DFT results

1. monoclinic VTi3O8 in Cm, -1% equibiaxial strain in (001): r2SCAN meta-GGA calculated band gap 0.79 eV
2. FeSi-type RuSi in P213: GGA-PBE calculated band gap 0.21 eV [measured: band gap 0.26 eV (electrical transport)]
3. 4H diamond (C) in P6_3/mmc: HSE06@PBE calculated band gap 5.68 eV [measured: C (phase not stated): band gap 5.47 eV (300 K)]
4. ZnSiN2 in P3m1, +1.2% biaxial strain in the (0001) plane: B3LYP calculated band gap 2.22 eV
5. YScIn2N4 in P2/m: DFT-LDA calculated band gap 1.77 eV
6. cubic Li3As in Fm-3m: GW (G0W0 from LDA) calculated band gap 1.86 eV
7. cubic ordered Ba0.5Sr0.5ZrO3 in Fm-3m: GLLB-SC calculated band gap 6.32 eV
8. orthorhombic ordered Ge0.5Si0.5O2 in Cmmm, lattice fixed to that of SnSiO4: DFT-LDA calculated band gap 1.39 eV
9. rhombohedral Ga6As in R-3m: HSE06 hybrid DFT calculated band gap 0.00 eV
10. tetragonal Al2BiLaO6 in P4/nbm: HSE06 hybrid DFT calculated band gap 4.09 eV
11. monoclinic AlGa2N3 in Cm: HSE06@PBE calculated band gap 3.90 eV [measured: AlGa2N3 (alloy, P63mc): band gap 4.09 eV (film, photoluminescence peak)]
12. monoclinic ordered In0.5Al0.5GaS3 in Cm: HSE06@PBE calculated band gap 2.51 eV
13. rhombohedral ordered In0.5Ga0.5Se0.5Te0.5 in R3m, +3% equibiaxial strain in (0001): HSE06@PBE calculated band gap 0.00 eV
14. GeTiO4 in Pmmm, on the lattice of GeSiO4: HSE06 hybrid DFT calculated band gap 3.56 eV
15. hexagonal MoZrN2 in P-6m2: RPBE calculated band gap 0.00 eV
16. trigonal BeBaTe2 in P3m1: r2SCAN meta-GGA calculated band gap 1.20 eV
17. SnVN2F2 in Pm: r2SCAN meta-GGA calculated band gap 0.19 eV
18. tetragonal NdNaO2 in I4_1/amd: r2SCAN meta-GGA calculated band gap 1.98 eV
19. hexagonal VTa4N5 in P-6m2, -0.8% equibiaxial strain in (0001): r2SCAN meta-GGA calculated band gap 0.00 eV
20. β-cristobalite SiO2 in I-42d, +1% biaxial strain in the (001) plane: HSE06@PBE calculated band gap 7.48 eV [measured: unstrained SiO2 (quartz, P3121): band gap 9.0 eV (approximate)]
21. cubic AlCdPtSc in F-43m: GGA-PBEsol calculated band gap 0.00 eV
22. rhombohedral AlBN2 in R3m: GW (G0W0 from PBE) calculated band gap 4.57 eV
23. orthorhombic ordered InOCl0.5Br0.5 in Pmm2: GW (G0W0 from PBE) calculated band gap 3.63 eV
24. Mg3Se2S in Cmc21, +1.5% biaxial strain in the (010) plane, other dimensions held: HSE06@PBE calculated band gap 3.68 eV
25. B1 ZrN, under biaxial strain of +3% in the (001) plane, other dimensions fixed: SCAN calculated band gap 0.00 eV [measured: unstrained ZrN (Fm-3m): band gap 0 eV (a metal, no gap)]
26. LiCa4GaAs4 in Cm, +2.4% uniaxial strain along [001], other dimensions held: GGA-PBE calculated band gap 0.25 eV
27. W3S4Se2, 2D slab, isotropic in-plane strain of +3%: GGA-PBEsol calculated band gap 1.27 eV
28. Ca3CTe in Pm-3m: RPBE calculated band gap 0.00 eV
29. hexagonal SnLi8O6 in P6_3cm: HSE06@PBE calculated band gap 4.07 eV
30. WSn4S10 in P-3m1: HSE06 hybrid DFT calculated band gap 0.00 eV
31. hexagonal NbNaO2 in P6_3/mmc: GW (G0W0 from PBE) calculated band gap 2.21 eV
32. cubic Cr2CuSe4 in Fd-3m: WC calculated band gap 0.00 eV [measured: band gap 0 eV (spinel, metallic, no gap)]